Calculated properties

Ti5S4(1 1 0) surface (space group I4/m), slab: large
functional: DFT-r2SCAN
DFT-r2SCAN adsorption energy of atomic chlorine: -1.96 eV
DFT-r2SCAN OH adsorption energy: -1.45 eV
r2SCAN adsorption energy of Cl relative to that of OH: -0.51 eV

BaGa4O7 (space group P-31c)
functional: DFT-HSE06
computed band gap: 4.9 eV

LiNi5O6 (space group C2/m)
functional: DFT-r2SCAN
maximum local magnetic moment: 1.59 μB
net magnetization: 0.00 T
energy gain of the FM state over the most stable alternative spin configuration: -77 meV per magnetic atom

KPt2Te3(0001) surface (space group R-3m)
functional: r2SCAN+rVV10
E_vac − E_VBM: 3.7 eV

SrV2F12 (space group C2/c)
functional: r2SCAN+U+rVV10
volumetric mass density: 3.56 g/cm3
E_compound − E_competing phases: 14 meV per atom

Sr2Sc7Hf2In3C2O2N (space group P4mm), (001) surface
functional: DFT-r2SCAN
specific surface energy: 0.4 J/m2

Ti4Co9Al3 (space group I4/mmm)
functional: DFT-r2SCAN
E_f: -0.5 eV/atom

V3B4 (space group Immm), (001) surface
functional: DFT-r2SCAN
specific surface energy: 3.8 J/m2

Ba5MgSc2Mo2O15 (space group P63/mmc)
functional: DFT-HSE06
computed minimum direct band gap: 3.08 eV
volumetric mass density: 5.94 g/cm3
E_compound − E_competing phases: 41 meV per atom

Cu2SiS3 (space group Imm2)
functional: DFT-HSE06
computed band gap: 1.1 eV
observed: Cu2SiS3 (Cc): band gap 2.56 eV (powder)

RbMgAs (space group P4/nmm)
functional: DFT-r2SCAN
volumetric mass density: 3.57 g/cm3
E_compound − E_competing phases: -116 meV per atom
cohesive energy Ec: 2.60 eV/atom

Sc2Pt2SnTe(1 1 2) surface (space group P-4m2)
functional: DFT-r2SCAN
non-dissociative H2 adsorption energy with the r2SCAN functional: -0.30 eV

Cr2Be3Si (space group P4332), NSP calculation
functional: DFT-r2SCAN
average volume per atom: 9 A^3/atom

RaAc9Sb6Te3Se (space group P4/mmm)
functional: r2SCAN+rVV10
incompressibility: 53 GPa

Ti9Mo6N14 (space group P63/mcm)
functional: DFT-r2SCAN
shear modulus: 160 GPa
modulus of elasticity in tension: 411 GPa

Sc3SbTe (space group Pnma)
functional: DFT-PBEsol
volumetric mass density: 5.47 g/cm3
E_compound − E_competing phases: 34 meV per atom
density of states at the Fermi level: 1.00 per eV per atom